| Formula | Space group | Functional | Remark | Result | measured |
|---|---|---|---|---|---|
| Co₂MnSc | Fm3̄m | PBE | - | largest atomic moment 2.94 μB; magnetisation 0.95 T; size of the spin polarisation at Fermi level 55 %; lead of parallel spins over the best other order 84 meV per magnetic atom | - |
| Rb4Cu5O10 | C2/m | r2SCAN | - | largest atomic moment 0.09 μB; magnetisation 0.04 T; size of the spin polarisation at Fermi level 98 %; lead of parallel spins over the best other order 8 meV per magnetic atom | - |
| FeBa₂O₃Br | P4/nmm | r2SCAN+U+rVV10 | - | largest atomic moment 3.75 μB; magnetisation 0.00 T; lead of parallel spins over the best other order -148 meV per magnetic atom | - |
| Ir₃CeB | Pm3̄m | PBE | - | largest atomic moment 0.24 μB; magnetisation 0.03 T; size of the spin polarisation at Fermi level 64 %; lead of parallel spins over the best other order 2 meV per magnetic atom | - |
| TcFeBa₂O₆ | P6₃mc | r2SCAN | - | largest atomic moment 3.68 μB; magnetisation 0.26 T; size of the spin polarisation at Fermi level 100 %; lead of parallel spins over the best other order 43 meV per magnetic atom | - |
| VScF₆ | Fm3̄m | r2SCAN+U | the magnetic order is undecided | largest atomic moment 1.54 μB; magnetisation 0.00 T; lead of parallel spins over the best other order 0.0 meV per magnetic atom | - |
| Ni₄MgSr₃Na₈F₂₄ | P1 | r2SCAN+U | the magnetic order is undecided | largest atomic moment 1.74 μB; magnetisation 0.18 T; lead of parallel spins over the best other order 0.0 meV per magnetic atom | - |
| NdMnSiH | P4/nmm | r2SCAN | 4f moments left out | largest atomic moment 3.52 μB; magnetisation 0.00 T; size of the spin polarisation at Fermi level 0.0 %; lead of parallel spins over the best other order -219 meV per magnetic atom | - |
| PtIrUSi₂ | P4/nmm | r2SCAN | - | largest atomic moment 2.34 μB; magnetisation 0.00 T; size of the spin polarisation at Fermi level 0.0 %; lead of parallel spins over the best other order -213 meV per magnetic atom | - |
| CoMnB | Fmmm | r2SCAN | - | largest atomic moment 2.85 μB; magnetisation 0.80 T; size of the spin polarisation at Fermi level 52 %; lead of parallel spins over the best other order -25 meV per magnetic atom | - |
| Mn3O2(SO4)2 | P-1 | r2SCAN | - | largest atomic moment 3.88 μB; magnetisation 0.00 T; lead of parallel spins over the best other order -3.9 meV per magnetic atom | - |
| FeMnAc₂O₆ | C2/m | r2SCAN+U | - | largest atomic moment 3.90 μB; magnetisation 0.00 T; lead of parallel spins over the best other order -75.5 meV per magnetic atom | - |
| Fe₂AgKTe₄ | P2 | r2SCAN | - | largest atomic moment 3.35 μB; magnetisation 0.00 T; lead of parallel spins over the best other order -305 meV per magnetic atom | - |
| Li2RuSbO6 | R-3 | r2SCAN | - | largest atomic moment 1.44 μB; magnetisation 0.00 T; lead of parallel spins over the best other order -133 meV per magnetic atom | - |
| Fe₃CuO₅ | C2/m | r2SCAN+rVV10 | - | largest atomic moment 3.85 μB; magnetisation 0.00 T; lead of parallel spins over the best other order -272 meV per magnetic atom | - |
| NiCu₂O₃ | Pmmn | r2SCAN | - | largest atomic moment 1.57 μB; magnetisation 0.00 T; lead of parallel spins over the best other order -105 meV per magnetic atom | - |
| Cr₄Na₃O₁₂ | R3 | r2SCAN+U | - | largest atomic moment 2.28 μB; magnetisation 0.14 T; lead of parallel spins over the best other order 1 meV per magnetic atom | - |
| Co₃CuS₄ | I4̄2m | r2SCANh | - | largest atomic moment 2.42 μB; magnetisation 0.16 T; lead of parallel spins over the best other order -29 meV per magnetic atom | - |
| Cu₆YO₈Cl | Fm3̄m | r2SCAN | the magnetic order is undecided | largest atomic moment 0.46 μB; size of the spin polarisation at Fermi level 94 % | - |
| ZnCoSe₂O₆ | C2 | r2SCAN+U | - | largest atomic moment 2.53 μB; magnetisation 0.00 T; lead of parallel spins over the best other order -14 meV per magnetic atom | - |
| VFeO₄ | P4̄2₁m | PBE+U | - | largest atomic moment 3.84 μB; magnetisation 0.00 T; lead of parallel spins over the best other order -88 meV per magnetic atom | VFeO4 (P-1): ordered moment = 4.51 μB (for Fe, the largest of three sites, along the ellipse's major axis, at 2 K, by neutron diffraction) |
| BaCo₂As₂O₈ | P1̄ | PBE | - | largest atomic moment 2.48 μB; magnetisation 0.00 T; lead of parallel spins over the best other order -14 meV per magnetic atom | BaCo2As2O8 (R-3): ordered moment = 2.5 μB (single crystal, for Co, 1.8 K, VSM) |
| VCoKSiO₆ | C2 | r2SCAN+U | the magnetic order is undecided | largest atomic moment 2.64 μB; magnetisation 0.28 T; lead of parallel spins over the best other order 0.0 meV per magnetic atom | - |
| NdCrS3 | Pnma | r2SCAN | 4f moments left out | largest atomic moment 2.71 μB; magnetisation 0.00 T; lead of parallel spins over the best other order -17 meV per magnetic atom | - |
| Bi3CoOs3O13 | Cm | r2SCAN | - | largest atomic moment 0.93 μB; magnetisation 0.08 T; size of the spin polarisation at Fermi level 11 %; lead of parallel spins over the best other order -74 meV per magnetic atom | - |
| CrK₂Cl₄ | Cmce | r2SCAN | - | largest atomic moment 3.45 μB; magnetisation 0.24 T; lead of parallel spins over the best other order 0.0 meV per magnetic atom | - |
| LiCo3Rh4 | P-6m2 | r2SCAN | - | largest atomic moment 2.22 μB; magnetisation 1.03 T; size of the spin polarisation at Fermi level 55 %; lead of parallel spins over the best other order 77 meV per magnetic atom | - |
| Sr2CoSi2O7 | P-421m | r2SCAN+U | - | largest atomic moment 2.51 μB; magnetisation 0.00 T; lead of parallel spins over the best other order -3 meV per magnetic atom | ordered moment = 2.86 μB (single crystal, for Co, 2.3 K, single-crystal neutron diffraction), saturation moment per atom = 0.2917 μB (single crystal, in a saturating field, 2 K, high-field magnetization up to 32 T) |
| LuGdS₃ | Pnma | r2SCAN | the magnetic order is undecided | largest atomic moment 6.98 μB; magnetisation 0.00 T; lead of parallel spins over the best other order 0.0 meV per magnetic atom | - |
| EuNaO₂ | R3̄m | r2SCAN+rVV10 | the magnetic order is undecided | largest atomic moment 5.98 μB; magnetisation 1.22 T; lead of parallel spins over the best other order 0.0 meV per magnetic atom | - |
| RhGdC₆ | R3̄m | r2SCAN | - | largest atomic moment 7.02 μB; magnetisation 0.00 T; size of the spin polarisation at Fermi level 0.0 %; lead of parallel spins over the best other order -13 meV per magnetic atom | - |
| VMnRbS₄ | I4̄ | PBE | - | largest atomic moment 3.67 μB; magnetisation 0.00 T; lead of parallel spins over the best other order -10.8 meV per magnetic atom | - |